First-principles data

Q: What does r2SCAN+rVV10 give for Cs₂SrBr₂Cl₂ in I4/mmm?
A: The volume is 40 Å³ per atom.

Q: What does r²SCAN give for strontium tantalum molybdenum oxide (Sr₂TaMoO₆) in P2₁/c?
A: The volume is 13 Å³ per atom.

Task: estimate the r²SCAN result for rhodium platinum antimonide (Rh₄Pt₄Sb) in Cmmm.
Answer: volume 16 Å³ per atom

Task: estimate the r2SCAN+rVV10 result for Rb3CrMn2P3 in C2/m.
Answer: volume 24 Å³ per atom

Q: What does r2SCAN+U+rVV10 give for francium barium chromium fluoride (FrBaCrF₅) in I4/mmm?
A: The volume is 18 Å³ per atom.

Experiment gives Li2TiO3 (C2/c) a volume of 8.86 Å³/atom (diffraction).
Task: estimate the HSE result for monoclinic Li₂TiO₃.
Answer: volume 9 Å³ per atom

Q: What does r2SCAN+U give for nickel actinium fluoride (NiAcF₆) in C2/m?
A: The volume is 13 Å³ per atom.

Q: What does r2SCAN+rVV10 give for Pb₂SI₂ in P-4m2?
A: The volume is 35 Å³ per atom.

Task: estimate the r²SCAN result for the Li-Ti-Cu-In compound LiTi₂Cu₄In in R-3m.
Answer: volume 14 Å³ per atom

Experiment gives RbSnF3 (P21/c) a volume of 20.64 Å³/atom (296 K, diffraction).
Q: What does r2SCAN+rVV10 give for rubidium tin fluoride (RbSnF₃) in R-3?
A: The volume is 20 Å³ per atom.

Task: estimate the r²SCAN result for sodium cobalt fluoride (Na₃CoF₆) in P2₁/c.
Answer: volume 12 Å³ per atom

In the lab, Li3BN2 (P42/mnm) shows a volume of 9.45 Å³/atom (diffraction).
Task: estimate the r²SCAN result for Li₃BN₂ in C2/m.
Answer: volume 9 Å³ per atom